Computed values

Calculations on orthorhombic Ni4Pd13Sn3 intermetallic (space group Imma) with r2SCAN yield an atomic volume of 15 Å3/atom.
With r2SCAN+rVV10, we obtain for monoclinic zirconium tungsten molybdenum oxide ZrWMoO7 (space group Cm) a formation energy per atom of -2.6 eV per atom.
With r2SCAN, we obtain for triclinic Cs4NaPbNS3 (space group P-1) a crystal density of 3.92 g/cm^3, an E_compound − E_competing phases of 64 meV per atom and a cohesive energy of 3.00 eV per atom.
With PBEsol, we obtain for orthorhombic niobium cobalt phosphide NbCo3P2 (space group Amm2) an atomic volume of 12 Å3/atom.
With r2SCAN+rVV10, we obtain for monoclinic copper hafnium tin oxide CuHfSnO5 (space group P2_1) a largest atomic magnetic moment of 0.61 μB and a min(E_non-FM) − E_FM of -40 meV per magnetic atom.
Calculations on C3HBN (space group P-3m1) with the RPA on formation and cohesion (on r2SCAN's orbitals) yield a random-phase-approximation (RPA) formation energy of -0.47 eV per atom and a cohesive energy in the random-phase approximation of 6.14 eV per atom.
With r2SCAN+rVV10, we obtain for monoclinic tungsten sulfide WS4 (space group Pc) an atomic volume of 28 Å3/atom.
Calculations on the (311) surface of Mn2CuIn (space group F-43m) with r2SCAN yield a surface energy γ of 1.3 J/m2.
Calculations on monoclinic In2SbSe5 (space group C2/m) with r2SCAN yield a magnetization M of 0.0 μB/atom.
With r2SCAN, we obtain for the (015) surface of TaMn2B4 (space group Immm) a WF of 4.5 eV.
With r2SCAN+rVV10, we obtain for LiCaB3As (space group I4/mmm) a formation energy per atom of -0.7 eV per atom.
Calculations on Na2Cd3Se2S4 (space group C2) with r2SCAN+rVV10 yield a magnetization M of 0.0 μB/atom.
Calculations on the rhombohedral chromic fluoride(11-26) surface (space group R-3c) with r2SCAN+U yield a surface energy γ of 1.1 J/m2.
Calculations on monoclinic ZnFeOCl3 (space group P2_1) with derived from the RPA on the spins' coupling (on r2SCAN+U's orbitals) yield a ΔE_RPA = E(FM) − E(lowest antiparallel order) of 193 meV per magnetic atom.
With r2SCAN, we obtain for orthorhombic magnesium cadmium zinc oxide MgCdZnO3 (space group Pna2_1) a crystal density of 5.28 g/cm^3, an E_compound − E_competing phases of 67 meV per atom and a cohesive energy of 4.02 eV per atom.
With r2SCAN+rVV10, we obtain for orthorhombic MgNiFeSnSe4 (space group Pmma) a largest atomic magnetic moment of 3.19 μB, a μ_0M_s of 0.00 T, a magnitude of the spin polarisation P at the Fermi energy of 0.00 % and a min(E_non-FM) − E_FM of -115 meV per magnetic atom.
Calculations on 3C-SiC (space group F-43m) with r2SCAN+rVV10 yield a formation energy per atom of -0.3 eV per atom. Experiment gives it a formation enthalpy of -62.7 kJ/mol (3C, 298 K).
Calculations on orthorhombic lanthanum iron phosphide LaFe5P3 (space group Cmcm) (double counting: fixed, bands: r2scan, kelvin: 600) with r2SCAN+DMFT at 600 K with a fixed double counting, paramagnetic yield a band gap of the paramagnetic state from DMFT of 0.0 eV, a largest persistent on-site moment along one axis in the paramagnetic DMFT solution of 1.35 μB and a largest instantaneous local magnetic moment along one axis from DMFT of 2.08 μB.
With r2SCAN, we obtain for Gd2TiO5 (space group Pnma) (remark: not an altermagnet) a current spin polarization P (maximized over direction) of 0.00 %, a maximal altermagnetic spin-splitting energy of 0.00 eV and a mean altermagnetic spin-splitting energy ⟨ΔE⟩ of 0.000 eV.
Calculations on the (101) surface of PtIn3 (space group Immm) with r2SCAN yield a WF of 3.9 eV.
Calculations on VCu3P2 (space group Cm) with r2SCAN+rVV10 (remark: the magnetic order is undecided) yield a largest atomic magnetic moment of 0.79 μB, a μ_0M_s of 0.01 T and a magnitude of the spin polarisation P at the Fermi energy of 3 %.
With HSE06, we obtain for monoclinic scandium rhodium oxide Sc2RhO5 (space group C2/c) a formation energy per atom of -2.6 eV per atom.
With r2SCAN, we obtain for rhombohedral DyYb intermetallic (space group R-3m) a crystal density of 8.63 g/cm^3 and a Fermi-level density of states of 1.626 per eV per atom.
With r2SCAN, we obtain for monoclinic yttrium palladium ruthenium oxide YPdRuO5 (space group P2_1/c) a magnetization M of 0.0 μB/atom.
With r2SCAN, we obtain for tetragonal yttrium molybdenum oxide Y2MoO5 (space group P4/m) a bulk elastic modulus of 161 GPa.
Calculations on half-Heusler YAuSn with r2SCAN yield a crystal density of 8.95 g/cm^3, an E_compound − E_competing phases of -176 meV per atom and a cohesive energy of 4.56 eV per atom.
With r2SCAN, we obtain for tetragonal Bi2Mn2O3Se2 (space group I4/mmm) a magnetization M of 0.0 μB/atom.
Calculations on orthorhombic CaIrO3F (space group Pca2_1) with r2SCAN yield a crystal density of 6.74 g/cm^3, an E_compound − E_competing phases of 34 meV per atom and a cohesive energy of 5.19 eV per atom.
Calculations on Cu3CdTc4O12 (space group Im-3) with r2SCAN+U, by a search for non-collinear orders yield a total magnetization from a noncollinear calculation of 1.57 μB per formula unit.
With r2SCAN+rVV10, we obtain for orthorhombic rubidium antimonide RbSb (space group P2_12_12_1) a formation energy per atom of -0.6 eV per atom. Experimentally, it has a formation enthalpy of -100 kJ/mol (298.15 K, National Bureau of Standards selected value).
Calculations on monoclinic ScSn2O3F (space group Cm) with r2SCAN yield a bulk elastic modulus of 27 GPa.
With r2SCAN+rVV10, we obtain for trigonal vanadium chromium cobalt arsenide VCr2CoAs3 (space group P-3m1) a magnetization M of 0.1 μB/atom.